- Ga3Al2Sb5 (Imm2): GGA-PBEsol (remark: doubtful: it includes the strain energy of another functional's geometry) formation energy -0.12 eV/atom
- AlSb (aluminium antimonide) (No. 216): PET-OMat-S (machine-learned potential) volume 30.2 Å³/atom [expt.: volume = 28.86 Å³/atom (diffraction)]